Calculated properties

According to TPSS, ScBi3O6 in R3 has a computed bandgap of 2.4 eV.
According to LAK, tetragonal NbBiBa2O6 in P4/mmm (at 6 GPa) has a computed bandgap of 0.0 eV. In experiments on NbBiBa2O6 (double perovskite, R-3), the band gap is 2.8 eV (film, 300 K, UV-vis-NIR absorption).
At the LDA (VWN) level, orthorhombic ordered Mg0.5Zn0.5O in Pmn2_1 (+3% uniaxial strain along [010]) shows a computed bandgap of 1.7 eV. In experiments on Mg0.5Zn0.5O (alloy, P63mc), the band gap is 4.5 eV (film).
According to LAK, cubic zinc telluride in F-43m (-1% biaxial strain in the (001) plane) has a computed bandgap of 1.8 eV. As measured, unstrained ZnTe (F-43m) has a band gap of 2.3 eV (300 K).
At the PBEsol level, orthorhombic ordered PbGe0.5Si2.5 in Cmm2 (-0.8% uniaxial strain along [001]) shows a computed bandgap of 0.0 eV.
At the PBE level, monoclinic Ge3Sc2Se3Te3 in C2/m (-0.8% uniaxial strain along [001]) shows a computed bandgap of 0.3 eV.
At the PBE level, tetragonal manganese telluride in I-4m2 shows a computed bandgap of 1.2 eV. When MnTe (P63/mmc) is measured, the band gap is 1.3 eV (approximate).
According to HSE06@PBE, antifluorite Na2S in Fm-3m (+1.6% biaxial strain in the (001) plane) has a computed bandgap of 3.3 eV.
At the PBE level, tetragonal platinum(II) sulfide in P4_2/mmc (+1.5% biaxial strain in the (100) plane, other dimensions held) shows a computed bandgap of 0.3 eV. Experimentally, unstrained PtS (P42/mmc) has a band gap of 0.64 eV (thermal gap).
According to PBE0@PBE, trigonal MoSeTe in P3m1 (+1.5% biaxial strain in the (0001) plane) has a computed bandgap of 1.4 eV.
At the HSE06 level, tetragonal Ti2HfBa3O9 in P4/mmm (+4.5% shear strain between [100] and [001]) shows a computed bandgap of 3.1 eV.
According to HSE06@PBE, cubic ZnTeO4 in F-43m has a computed bandgap of 3.6 eV.
At the LDA level, tetragonal BiAu in P4/nmm (on the lattice of InBi) shows a computed bandgap of 0.0 eV.
According to PBE, tetragonal PbHfSr2O6 in P4/mmm has a computed bandgap of 0.9 eV.
At the PBEsol level, trigonal Cu2CdO3 in P3m1 (+1.6% biaxial strain in the (0001) plane) shows a computed bandgap of 0.0 eV.
According to r2SCAN, Mg4SSe3 in Pm (-2.4% uniaxial strain along [001]) has a computed bandgap of 3.4 eV.
At the PBE0 level, trigonal ordered CuAl0.5Ga0.5O2 in P-3m1 shows a computed bandgap of 3.0 eV. As measured, CuAl0.5Ga0.5O2 (alloy, R-3m) has a band gap of 2.84 eV (optical absorption).
According to HSE06@PBE, Zn4S3Se in P3m1 (-1% uniaxial strain along [0001]) has a computed bandgap of 3.0 eV.
According to PBEsol, tetragonal Al3CoPtIr in P4mm (-1.6% uniaxial strain along [100]) has a computed bandgap of 0.0 eV.
At the LAK level, GePb4C in P3m1 shows a computed bandgap of 0.0 eV.
At the r2SCAN level, hexagonal Ru6LaLuSi4 in P6/mmm (-3% biaxial strain in the (0001) plane, other dimensions held) shows a computed bandgap of 0.0 eV.
According to PBE, rock-salt TaC in Fm-3m (-1.6% biaxial strain in the (001) plane) has a computed bandgap of 0.0 eV.
At the PBEsol level, hexagonal Sn2NbTl in P6_3mc shows a computed bandgap of 0.0 eV.
According to HSE06@PBE, In2GaYN4 in Pm (-1% uniaxial strain along [001]) has a computed bandgap of 1.7 eV.
According to r2SCAN, hexagonal ordered MnSb0.5As0.5 in P-6m2 has a computed bandgap of 0.0 eV.
At the PBE+D3(BJ) level, trigonal tin diselenide in P-3m1 (on the lattice of SnS2) (remark: doubtful: the gap is so narrow that the bands may be crossed or inverted) shows a computed bandgap of 0.1 eV. As measured, SnSe2 (P-3m1) has a band gap of 1.03 eV (n-type).
According to HSE06@PBE, GaAl2N3 in Cm (-1.5% biaxial strain in the (010) plane) has a computed bandgap of 4.8 eV. In the lab, GaAl2N3 (alloy, P63mc) shows a band gap of 4.87 eV (film, optical transmittance and reflectance).
According to PBEsol, orthorhombic NiCoFePt in Pmm2 (on the lattice of MnFeCoNi) has a computed bandgap of 0.0 eV.
At the PBE level, trigonal MoTiN2 in P-3m1 (+1.5% biaxial strain in the (0001) plane, other dimensions held) shows a computed bandgap of 0.0 eV.
According to LDA, 2H-MoTe2 in P63/mmc (+2% biaxial strain in the (0001) plane) has a computed bandgap of 0.6 eV. Experiment gives unstrained MoTe2 (2H, P63/mmc) a band gap of 0.88 eV (300 K, infrared measurement at ambient conditions).
At the r2SCAN level, trigonal Ga2In4PAs5 in P3m1 shows a computed bandgap of 0.2 eV.
According to LDA, LiNiGa2 in Fm-3m has a computed bandgap of 0.0 eV.